Calculated properties

According to PBEsol+U, α-bismuth ferrite (at a pressure of 1.5 GPa) has a calculated bandgap energy of 2.20 eV. At the WC level, ordered Sn0.5Si0.5O2 (C222_1) shows a conduction-band effective mass of 0.60 mₑ. At the DFT (PBEsol) level, TiTaC2 (Pmmn) (uniaxial [100] strain of +0.8%) shows an electronic density of states near the Fermi level (within about 0.2 eV) of 0.298 states/eV per atom, a strain-induced change in total energy of 1.116 meV/atom and a σ_uniaxial (tensile > 0) of 4.197 GPa. According to MACE-MPA-0 (machine-learned potential), SrAl2TiO6 (P4/mmm) has a V/N of 10.1 Å3/atom. At the r2SCAN meta-GGA level, Re3P (I-42m) shows a V/N of 13.9 Å3/atom. According to PW91, a nanosheet of TiSnS4 has an E_vac − E_CBM of 6.38 eV. At the DFT (PBE) level, CoPd3Si8 (R-3m) shows a density ρ of 5.437 g cm⁻³, an average nearest-neighbor distance ⟨dNN⟩ of 2.413 Å, a lattice parameter a of 3.984 Å, a lattice parameter c of 40.19 Å and an average nearest-neighbor distance at the 8-coordinate Pd site of 2.498 Å. At the PET-OMat-S (machine-learned potential) level, TiVP4O14 (P1) (ε_biax = +2% in the (001) plane) shows a V/N of 13.8 Å3/atom. According to DFT (PBE), Li2PtGa (F-43m) has a C44 of 60.66 GPa and a Poisson's ratio (Hill) of 0.326. Experimentally, unstrained PbSe (Fm-3m) has a volume of 28.67 Å³/atom (298 K, diffraction). At the r2SCAN meta-GGA level, clausthalite (lead selenide) (ε_biax = -1% in the (001) plane) shows a V/N of 28.8 Å3/atom. According to DFT-LDA, siegenite (CoNi2S4) (ε_biax = +2% in the (100) plane) has an electronic density of states near the Fermi level (within about 0.4 eV) of 0.596 states/eV per atom, a strain-induced change in total energy of 7.998 meV/atom and a mean in-plane stress σ∥ (positive = tensile) of 4.452 GPa. At the PBE+U level, NaFeTi3O8 (Cm) shows a V/N of 11.5 Å3/atom. At the DFT (PBEsol) level, BST50 (I4mm) (ε_biax = -2% in the (100) plane) shows a lattice parameter c of 7.805 Å, a density ρ of 5.775 g cm⁻³, an average nearest-neighbor distance ⟨dNN⟩ of 2.103 Å, a minimum first-shell coordination distance d_min of Ti of 1.934 Å, a longest Ti bond length in the first coordination shell of 1.969 Å and a strain perpendicular to the (100) plane of 1.189 %. According to DFT (PBE), Hf2FeIr5B2 (P4/mbm) has a net magnetization of 0.36 μB/atom. At the DFT (PBE) level, La4AgHgCu2Sb8 (I-42m) (uniaxial [001] strain of -1%) shows a V/N of 26.3 Å3/atom. At the r²SCANh level, MgGeSb2 (Pna2_1) (ε_biax = +1% in the (001) plane) (remark: doubtful: the step to a band edge, which was taken from another method's bands, may not hold here) shows a calculated bandgap energy of 1.20 eV. At the DFT (PBE) level, Y2TiAlO6 (P4/mmm) shows a density ρ of 5.247 g cm⁻³, an average nearest-neighbor distance ⟨dNN⟩ of 2.027 Å, a lattice parameter a of 3.806 Å, a lattice parameter c of 7.615 Å and an average nearest-neighbor distance at the 12-coordinate Y site of 2.692 Å. According to PET-OMat-S (machine-learned potential), PbAs2O6 (P-31m) has an incompressibility of 114 GPa. At the optB88-vdW level, CsKAgLaCl6 (F-43m) (remark: doubtful) shows a conduction-band effective mass of 0.97 mₑ. At the DFT (PBEsol) level, ordered In0.6Al0.4As (R3m) (ε_biax = -1% in the (0001) plane) shows a V/N of 25.6 Å3/atom. At the MACE-MPA-0 (machine-learned potential) level, RuCoIr2Si8 (P4mm) shows an incompressibility of 166 GPa. At the PET-OMAD-S (machine-learned potential) level, ordered Si0.25Ge1.75Mo (Pm) (remark: without LO-TO splitting) shows a highest phonon wavenumber at q = 0 (without LO–TO splitting) of 385 1/cm. Experiment gives CuY (Pm-3m) a band gap of 0 eV (B2 (CsCl type), a metal, no gap). According to DFT (PBE), B2 CuY has a calculated bandgap energy of 0.00 eV. According to r²SCAN+rVV10, TiMoGe2Si2 (C2) (ε_biax = +2.4% in the (100) plane) has an electronic density of states near the Fermi level (within about 0.2 eV) of 0.393 states/eV per atom. When Si3N4 (amorphous) is measured, the electron mass is 0.5 m_e (film, approximate value). According to GFN1-xTB (tight binding), β-silicon nitride (under uniaxial strain of +2.4% in the [1-100] direction, other dimensions fixed) has a conduction-band effective mass of 1.26 mₑ. According to WC, YSc2AlN4 (Pmmm) (remark: doubtful: it includes the strain energy of another functional's geometry) has a total-energy difference E − E(ordered Pmm2) of -52.54 meV/atom. According to DFT-LDA, defect chalcopyrite cadmium indium telluride has a harmonic average of the effective mass of holes over crystal directions of 0.150 mₑ. According to DFT (PBE), Al2NP (R3m) (ε_biax = -1.5% in the (0001) plane) has a strain perpendicular to the (0001) plane of 0.803 %. At the r2SCAN meta-GGA level, CoPt2Si6 (P-3m1) shows a V/N of 14.7 Å3/atom. According to MACE-MPA-0+D3(BJ) (machine-learned potential), SnPtS4 (C2/m) (ε_biax = -2% in the (100) plane) has a strain-induced change in total energy of 8.975 meV/atom and a mean in-plane stress σ∥ (positive = tensile) of -3.510 GPa. At the MACE-MPA-0 (machine-learned potential) level, YTiFe2Co2 (Imm2) shows a minimum optical phonon frequency ω_min at the Γ point (imaginary modes negative) of 114.8 1/cm. At the DFT (PBE) level, In2Ga2SeTe3 (Fmm2) shows a V/N of 30.3 Å3/atom.